Simulation summary

formula, space group, case, experimental value, functional, remark, result
Fe7Ni, Im-3m, +1.5% uniaxial strain along [110], -, DFT (PBE), -, "density of states within about 0.2 eV of the Fermi level 0.962 states/eV per atom; spin polarisation near the Fermi level -25.54 %; largest spin moment on one atom 2.561 μB; energy relative to the unstrained cell 1.509 meV/atom; uniaxial stress, positive in tension 3.017 GPa"
Pd₃Co₃Si₂Ge, Pm, -, -, DFT-LDA, -, calculated band gap 0.00 eV
Al2TeSe, R3m, -, -, PBE+D3, -, bulk modulus 29 GPa
GdZnPO, R3̄m, +0.5% uniaxial strain along [1-100], -, DFT (PBE), -, magnetic moment 1.75 μB/atom
Ho₄Co₇Si₂, Pbam, -, -, DFT (PBE), -, formation energy -0.33 eV/atom
ordered Mg₀.₂₅Zn₀.₇₅O, P3m1, -2% biaxial strain in the (0001) plane, -, DFT (PBEsol), -, volume 11.6 Å³/atom
MgZn4O5, Cm, -, -, MACE-MPA-0 (machine-learned potential), -, formation energy -1.81 eV/atom
Ti₈CN₃, C222, -, -, DFT (PBEsol), -, density of states within about 0.4 eV of the Fermi level 0.504 states/eV per atom
Si2GeO6, C222, +2% uniaxial strain along [100], -, DFT (PBEsol), -, lattice constant a 5.246 Å; lattice constant b 9.020 Å; lattice constant c 5.607 Å; density 2.814 g/cm³; mean distance to the nearest neighbour 1.633 Å; shortest distance from Si to its first shell of neighbours 1.621 Å
InB₂AlP₄, Amm2, +1% uniaxial strain along [001], -, AM05, doubtful: the gap is so narrow that the bands may be inverted, electron effective mass 0.50 m_e
MgO, P4₂/mnm, -, "MgO (rock salt, Fm-3m): band gap 7.83 eV", PBE0@PBE, -, calculated smallest direct gap 5.816 eV
PtNi₃, C2/m, spins ferromagnetic, -, PW91, -, calculated band gap 0.00 eV
NaLaPb₂O₆, I4̄2m, -, -, BLYP, -, formation energy -1.58 eV/atom
Cs₂PtC₂, P3̄m1, -, -, optB88-vdW, doubtful, electron effective mass 0.34 m_e
Sn₃S₂Se₄, C2/m, "+1.5% biaxial strain in the (100) plane, other dimensions held", -, optB88-vdW, -, calculated band gap 0.39 eV
InNbC₂, P6₃mc, -, -, GLLB-SC, -, electron effective mass 0.47 m_e